Calculated properties

Within PBE0@PBE, alpha-Sr$_3$P$_2$O$_8$ (ε$_{biax}$ = +0.8% in the (0001) plane) is found to have a calculated band gap of 8.49 eV.
Within DFT (PBEsol), ordered Hf$_{0.5}$Ti$_{0.5}$N (space group P-6m2) (ε$_{biax}$ = -2% in the (11-20) plane) is found to have a calculated band gap of 0.00 eV.
Within DFT (PBE), Br1 Cr2 N1 (space group P3m1) (remark: doubtful) is found to have a calculated band gap of 0.00 eV.
Within DFT (PBEsol), CoAg3 (space group Pmm2) (-1.5% uniaxial strain along [100]) is found to have a calculated band gap of 0.00 eV.
Within GW (G0W0@LDA), LiBeP (space group P4/nmm) (+1.5% biaxial strain in the (001) plane, other dimensions held) is found to have a calculated band gap of 2.05 eV.
O6 Pb2 Sn1 Ti1 (space group P4/mmm) (pressurized to 12 GPa) was studied in DFT (PBE), where its calculated band gap equals 2.21 eV.
In the lab, AlSb (F-43m) at ambient pressure shows a band gap of 1.6 eV. Within r2SCAN meta-GGA, aluminum antimonide (space group R-3m) (pressurized to 8 GPa) is found to have a calculated band gap of 0.00 eV.
TaWMo6 (space group Pm) (-1% biaxial strain in the (001) plane) was studied in DFT (PBEsol), where its calculated band gap equals 0.00 eV.
PbPN3 (space group Amm2) (on the lattice of MoPN3) was studied in DFT (PBE), where its calculated band gap equals 0.00 eV.
La1 Mg5 Y4 (space group P4/mmm) was studied in r2SCAN meta-GGA, where its calculated band gap equals 0.00 eV.
Within rSCAN, a nanosheet of Br6 Cr1 Fe1 (under an in-plane biaxial strain of -1.6%) (remark: not the ground state) is found to have a calculated band gap of 0.96 eV.
ordered GaTe$_{0.5}$S$_{0.5}$ (space group Fmmm) (in the unit cell of Al$_2$TeS) was studied in DFT (PBEsol), where its calculated band gap equals 0.00 eV.